Benchmark for SrAl2B2O7 (R32)

Lattice constant c: calculated: DFT (PBEsol) 24.14 Å; r2SCAN meta-GGA 24.09 Å | expt.: 23.935 Å (diffraction)
Lattice constant a: calculated: r2SCAN meta-GGA 4.91 Å; DFT (PBEsol) 4.905 Å | expt.: 4.904 Å (diffraction)
Volume: calculated: PBE+D3(BJ) 14.18 Å³/atom; SevenNet-l3i5 (machine-learned potential) 14.33 Å³/atom; MACE-MPA-0+D3(BJ) (machine-learned potential) 14.09 Å³/atom; PET-MAD-S 1.6 (machine-learned potential) 13.95 Å³/atom; HSE06 hybrid DFT 13.96 Å³/atom; r2SCAN meta-GGA 13.94 Å³/atom; DFT (PBEsol) 13.98 Å³/atom; r²SCAN+rVV10 13.84 Å³/atom; MACE-MPA-0 (machine-learned potential) 14.32 Å³/atom; rSCAN 13.96 Å³/atom; PBE0 13.95 Å³/atom; PW91 14.26 Å³/atom; N12 13.69 Å³/atom | expt.: 13.84 Å³/atom (diffraction)